crystal & space group & case & theory & remark & result & experiment \\
\hline
TiO₂(B) & C2/m & - & MACE-MPA-0 (machine-learned potential) & - & average volume per atom 12 A^3/atom & TiO2 (P42/mnm): volume 10.38 Å³/atom (diffraction) \\
Ca₃CoNb₂O₉ & P1 & - & PBE+U & - & largest on-site spin moment 2.720 μB & - \\
InAlPSb & P3m1 & - & revPBE+D3(BJ) & - & density of states within about 0.2 eV of the Fermi energy 0.071 states/eV per atom & - \\
MnFe4Co3 & Pm & -0.5% uniaxial strain along [001] & DFT-PBE & - & magnetic moment per atom 2.2 Bohr magnetons per atom & - \\
lacunar spinel Mo₄AlS₈ & F4̄3m & - & AM05 & - & density of states within about 0.4 eV of the Fermi energy 0.529 states/eV per atom & - \\
Mg₂CdO₃ & C2/m & +0.75% biaxial strain in the (100) plane & DFT-PBEsol & - & unit-cell parameter a 13.52 angstrom; unit-cell parameter b 3.119 angstrom; c 6.309 angstrom; density 5.378 g/cm^3; mean nearest-neighbour distance 2.127 angstrom; shortest Cd–neighbor distance in the first coordination shell 2.259 angstrom & - \\
Ge₃Si₃N₈ & C2 & +2.4% biaxial strain in the (010) plane & DFT-PBE & - & unit-cell parameter a 9.657 angstrom; unit-cell parameter b 6.524 angstrom; c 6.779 angstrom; density 4.510 g/cm^3; mean nearest-neighbour distance 1.785 angstrom; shortest Ge–neighbor distance in the first coordination shell 1.857 angstrom & - \\
NaAuHg & P6̄m2 & - & DFT-r2SCAN & - & density of states within about 0.2 eV of the Fermi energy 0.294 states/eV per atom; average Fermi velocity 9.876 10⁵ m/s & - \\
In₄P₂AsSb & Amm2 & - & DFT-PBE & - & unit-cell parameter a 4.368 angstrom; unit-cell parameter b 8.749 angstrom; c 12.40 angstrom; density 5.032 g/cm^3; mean nearest-neighbour distance 2.641 angstrom & - \\
3R-MoSe₂ & - & -3% biaxial strain in the (0001) plane & GFN1-xTB (tight binding) & doubtful: it relaxed to a cell whose proportions differ from the given one's by over 8%; without LO-TO splitting & ω_max(Γ) 299 cm^-1 & MoSe2 (bilayer, P63/mmc): highest zone-centre phonon 354 cm⁻¹ (few layers, 2 layers, 4 K, near-resonant Raman) \\
Mo₃ReS₅Se₃ & P3m1 & +2.4% uniaxial strain along [11-20] & r2SCAN+D3(BJ) & - & average volume per atom 19 A^3/atom & - \\
CaSrO4 & I422 & - & vdW-DF2 & - & lowest zone-centre optic mode frequency (negative when imaginary) 170.6 cm^-1 & - \\
Ge₄SSe₇ & C2 & +1.5% biaxial strain in the (010) plane, other dimensions held & DFT-PBE & doubtful & electron effective mass 0.36 m_0 & - \\
CoPd & C2/m & +1% biaxial strain in the (100) plane, other dimensions held & DFT-PBE & - & magnetic moment per atom 1.1 Bohr magnetons per atom & unstrained CoPd (Fm-3m): saturation moment per atom 1.16 μB (extrapolated to 0 K and infinite field, magnetic induction) \\
AsSbSTe₂ & - & atomically thin sheet, +3.2% biaxial strain in its plane & r2SCAN+D3(BJ) & doubtful & ionization energy 6.0 eV & - \\
CdZnS₂ & P3m1 & - & DFT-PBE & without LO-TO splitting & ω_max(Γ) 320 cm^-1 & - \\
Mg₃ZnO₄ & Pm3̄m & +1.6% biaxial strain in the (001) plane, other dimensions held & DFT-PBE & - & lowest zone-centre optic mode frequency (negative when imaginary) 166.1 cm^-1; mean high-frequency relative permittivity 3.797 & - \\
CdSn₂O₃ & C2/m & +1.2% uniaxial strain along [010] & DFT-PBE & - & average volume per atom 19 A^3/atom & - \\
TaWMoP₃ & P3m1 & - & PET-MAD-S 1.6 (machine-learned potential) & without LO-TO splitting & ω_max(Γ) 422 cm^-1 & - \\
LiH₂OCl & Cmcm & +1.5% biaxial strain in the (100) plane & DFT-r2SCAN & doubtful & directionally averaged hole effective mass (harmonic mean) 1.745 m_0 & - \\
AuGa3 & Pm-3n & at 2.5 GPa & vdW-DF-cx & doubtful & density of states within about 0.2 eV of the Fermi energy 0.419 states/eV per atom & - \\
Heusler MnCo2Ga & Fm-3m & - & DFT-PBEsol & - & elastic tensor component C12 194.1 GPa; elastic tensor component C44 159.8 GPa; largest on-site spin moment 2.574 μB; Voigt-Reuss-Hill Poisson ratio ν_VRH 0.314; longitudinal sound velocity vl (polycrystalline) 6.255 km s⁻¹; transverse sound velocity vt of the polycrystalline aggregate 3.257 km s⁻¹ & ordered moment 3 μB (L21, for Mn) \\
BaSrZrTiO6 & Pmm2 & -0.8% uniaxial strain along [001] & rigid-ion Morse (force field) & - & average volume per atom 13 A^3/atom & - \\
WMoO6 & Amm2 & +1.5% uniaxial strain along [010] & DFT-PBE & - & longest Mo bond length in the first coordination shell 1.899 angstrom; strain averaged over the two transverse directions -0.418 % & - \\